monoclinic CrVMgO₄ in C2/c was studied in PBE+U, where its magnetic moment per atom equals 0.00 μ_B/atom. Within DFT (PBE), Ni9Zn3B2C3 in P-62m is found to have a magnetic moment per atom of 0.00 μ_B/atom. trigonal Zn₅CoO₆ in P3m1 (+2% biaxial strain parallel to (0001)) was studied in DFT (PBEsol), where its magnetic moment per atom equals 0.25 μ_B/atom. Co4Al3Fe in P4/mmm (+3% biaxial strain in the (100) plane) was studied in rev-vdW-DF2, where its magnetic moment per atom equals 0.67 μ_B/atom. Within SCAN, V2HfMoS8 in Cmmm is found to have a magnetic moment per atom of 0.31 μ_B/atom. tetragonal Co₂Fe₃V₃ in P4̄m2 (biaxially strained by +1% in the (001) plane, cell otherwise fixed) was studied in DFT (r2SCAN) (remark: doubtful), where its magnetic moment per atom equals 1.10 μ_B/atom. hexagonal Mo₂NbReS₈ in P6̄m2 was studied in PBE+D3(BJ), where its magnetic moment per atom equals 0.03 μ_B/atom. Mn2Fe3Pt4Ni3 in Amm2 was studied in rSCAN, where its magnetic moment per atom equals 1.76 μ_B/atom. Within DFT (PBE), rhombohedral Fe₂PI in R3̄m is found to have a magnetic moment per atom of 0.51 μ_B/atom. rhombohedral Co₃GeSnS₂ in R3̄m (-0.5% biaxial strain parallel to (0001)) was studied in DFT (PBEsol), where its magnetic moment per atom equals 0.05 μ_B/atom. In experiments on Fe0.5Ni0.5 (alloy, Fm-3m), the saturation moment per atom is 1.56 μB (single crystal, 300 K, disordered, volume magnetization). Within DFT (PBEsol), NiFe in Pmmm is found to have a magnetic moment per atom of 1.58 μ_B/atom. orthorhombic AlNiTiCo in Pmmm (fixed CoPtNiAl cell) was studied in DFT (r2SCAN), where its magnetic moment per atom equals 0.00 μ_B/atom. When CuCr2S4 (Fd-3m) is measured, the saturation moment per atom is 0.7143 μB (thiospinel). Within DFT-LDA, cuprokalininite (copper thiochromite) is found to have a magnetic moment per atom of 0.72 μ_B/atom. Within DFT (PBE), a 2D sheet of FeBrCl (fixed CuBrCl cell) is found to have a magnetic moment per atom of 1.33 μ_B/atom. trigonal Mo₂ZrSn₂S₁₀ in P3̄m1 was studied in rVV10, where its magnetic moment per atom equals 0.02 μ_B/atom. Within PW91, a 2D sheet of cobalt chloride (+0.75% uniaxial strain along the shortest lattice vector) is found to have a magnetic moment per atom of 1.00 μ_B/atom.